Computed values

According to LDA, rhombohedral graphite (C) (R-3m) (+1% biaxial strain in the (0001) plane) has an average volume per atom of 8.5 Å3/atom. When unstrained C (R-3m) is measured, the volume is 8.74 Å³/atom (diffraction).

According to LDA, a 2D sheet of ordered W0.5Mo0.5S2 has a calculated direct band gap of 1.711 eV.

According to PBE, YVSe4 (Cmc21) (at 1.5 GPa) has a near-Fermi-level density of states (DOS, window half-width ≈ 0.4 eV) of 0.538 states/eV per atom, a spin polarisation near the Fermi level of 18.87 % and a maximum local spin moment of 0.855 μ_B.

According to r2SCAN, ordered Cd0.2Zn0.8S0.2Se0.8 (Imm2, orthorhombic) (+2.4% shear strain between [001] and [100]) has a conduction-band effective mass of 0.13 m_0.